Computed values

Cd3Se2S in Cmc21, No. 36
functional: r2SCAN's bands fitted to HSE06's (with spin-orbit coupling)
band gap of the bands used, in HSE06 with spin-orbit coupling: 1.69 eV

Os3Co in Pm-3m, No. 221
functional: DFT (r2SCAN)
shear modulus: 239 GPa
Young's modulus: 594 GPa

Pa4MnO10 in I4/m, No. 87
functional: Boltzmann equation in r2SCAN+U
remark: without scattering by electrons or spins; metallic, and in good metals electrons carry most of the heat; the lattice part leaves out scattering by electrons, so may be too high
ratio of the best direction's lattice thermal conductivity to the worst's at 300 K by the Boltzmann equation in r2SCAN+U: 1.12
lattice thermal conductivity in its worst direction at 300 K by the Boltzmann equation in r2SCAN+U: 4.88 W/(m K)
mean lattice thermal conductivity in r2SCAN+U at 300 K: 5.08 W/(m K)

LuN in Fm-3m
functional: DFT (r2SCAN)
volume: 13 Å³/atom
expt.: volume 13.53 Å³/atom (diffraction)

Ni6GeSb in P-6m2, No. 187
functional: DFT (r2SCAN)
density: 9.60 g/cm³
energy above competing phases: 57 meV/atom
cohesive energy: 4.42 eV/atom
states at Fermi level: 0.51 per eV per atom

In2ZnCu2S5 in Cm, No. 8
functional: r2SCAN+rVV10
energy of formation: -0.7 eV/atom

Zr3TlN in Pm-3m, (111) surface
functional: DFT (r2SCAN)
work function: 4.3 eV

RhAs (rhodium monoarsenide) in Pnma, No. 62
functional: DFT (r2SCAN)
density: 9.44 g/cm³
energy above competing phases: 24 meV/atom
states at Fermi level: 0.43 per eV per atom
expt.: density 9.72 g/cm³ (cherepanovite, natural mineral with minor Ru, Pt, Ni, calculated from X-ray cell)